Computed values

compound	space group	system	theory	average volume per atom [A^3/atom]	experimental value
zinc-blende InP	F-43m	-	PBEsol	25	volume = 25.41 Å³/atom (diffraction)
Na4B2O5	C2/c	-	PET-MAD-S 1.6 (machine-learned potential)	11	volume = 11.42 Å³/atom (diffraction)
vanadium tantalum niobium nitride VTaNb2N4	P3m1	P3m1-type order, 14% pairs of dissimilar atoms	PBEsol	10	-
platinum palladium nickel germanide PtPdNi2Ge4	Pm	ε_biax = -1% in the (001) plane	PBEsol	15	-
tantalum vanadium oxide Ta3VO10	Pm	ε_biax = -1.5% in the (100) plane	PET-MAD-S 1.6 (machine-learned potential)	13	-
Li2AuGa	F-43m	-	PBEsol+D3(BJ)	14	volume = 14.81 Å³/atom (diffraction)
yttrium ruthenium boride YRuB	P-62m	-	PBEsol	15	-
SnHfSi2O8	I-4	-	SevenNet-0 (machine-learned potential)	10	-
Mg-Zn compound MgZn	P63/mmc	ε_biax = +2% in the (0001) plane	PBEsol	18	-
cubic perovskite RbZnF3	Pm-3m	+2% biaxial strain in the (110) plane	PET-OMAD-S (machine-learned potential)	14	unstrained RbZnF3 (P63/mmc): volume = 14.50 Å³/atom (diffraction)
Cd4Sn2Se3Te3	Cm	-	PBE	28	-
Pb2SiSe4	P21/c	+2% [001] uniaxial strain	GFN1-xTB (tight binding)	25	unstrained Pb2SiSe4 (P21/c): volume = 27.97 Å³/atom (diffraction)
Cd2SeTe	P-6m2	at 3 GPa	PET-MAD-S 1.6 (machine-learned potential)	25	-
olivine-type SnMg2S4	-	+2.4% [010] uniaxial strain	PBE	23	-
calcium iron phosphide CaFe2P2	I4/mmm	-	PBE	15	volume = 14.84 Å³/atom (diffraction)
KTe2O6	Fd-3m	-	PBE	16	KTe2O6 (C2/m): volume = 14.34 Å³/atom (diffraction)